Computed values

Formula & Symmetry & Case & Theory & Remark & Result & observed \\
\hline
V2MoSe2Te4 & #156 & - & vdW-DF-C09 & doubtful: it includes the strain energy of another functional's geometry & ΔHf -0.37 eV/atom & - \\
UAg2Si2 & #139 & - & HSE06 hybrid DFT & - & mean density of states in a window of roughly ±0.4 eV centred on EF 0.291 states/eV per atom; max. atomic spin moment ms 2.521 μ_B & - \\
Sc3InGaN5 & Imm2 & - & r2SCAN meta-GGA & - & atomic volume 11.4 Å^3/atom & - \\
YInPb2O7 & Imma & - & PET-OMat-S (machine-learned potential) & - & atomic volume 14.0 Å^3/atom & - \\
Cs2SrS2O8 & R-3m & - & MS0 & - & atomic volume 17.0 Å^3/atom & - \\
Ir3Fe & #194 & - & optPBE-vdW & not the ground state & mean density of states in a window of roughly ±0.2 eV centred on EF 1.251 states/eV per atom; spin polarization near the Fermi level 40.63 %; max. atomic spin moment ms 2.280 μ_B & - \\
SrTeF6 & #12 & - & r2SCAN meta-GGA & - & calculated direct band gap 4.818 eV & - \\
tetracobalt nitride & #221 & pressure: 4 GPa & WC & - & mean density of states in a window of roughly ±0.2 eV centred on EF 1.330 states/eV per atom; spin polarization near the Fermi level -78.73 %; max. atomic spin moment ms 1.898 μ_B & Co4N (Pm-3m): ordered moment 1.43 μB (film, for Co, 300 K, XMCD) \\